Computed values

rVV10 gives P [R-3m] (at 2 GPa) a cell volume per atom of 22.8 Å³/atom. Experiment gives P (Cmce) at ambient pressure a volume of 19.03 Å³/atom (293 K, diffraction).
WC gives B3 magnesium selenide (+2.4% isotropic strain within the (001) plane) a cell volume per atom of 27.0 Å³/atom.
r2SCAN meta-GGA predicts that LiC$_{2}$O$_{2}$ [C2/m, monoclinic] (-1% isotropic strain within the (010) plane) has a cell volume per atom of 10.8 Å³/atom.
HSE06 hybrid DFT predicts that AgCu2SbTe4 [I-42m] has a cell volume per atom of 29.8 Å³/atom.
MS0 gives CsCl-type RuSi [Pm-3m] a cell volume per atom of 12.3 Å³/atom.
DFT (PBEsol) gives Ti$_{6}$Ga$_{2}$C [P4/mmm, tetragonal] a cell volume per atom of 14.7 Å³/atom.
DFT (PBEsol) gives In$_{3}$B$_{2}$P$_{2}$As$_{3}$ [R3m, rhombohedral] a cell volume per atom of 21.0 Å³/atom.
DFT-LDA gives Zr3Ga [Pmmn] a cell volume per atom of 19.6 Å³/atom.
r2SCAN+rVV10 predicts that Ti$_{2}$InN MAX phase has a cell volume per atom of 14.2 Å³/atom.
HSE06 hybrid DFT predicts that K2MgZrS4 [P2/m] has a cell volume per atom of 23.1 Å³/atom.
HISS predicts that BaMn$_{2}$Bi$_{2}$ [I4/mmm, tetragonal] (pressure: 0.5 GPa) has a cell volume per atom of 30.7 Å³/atom.
r2SCAN+rVV10 gives Ti$_{3}$ReNi$_{2}$ [P4/mmm, tetragonal] a cell volume per atom of 13.8 Å³/atom.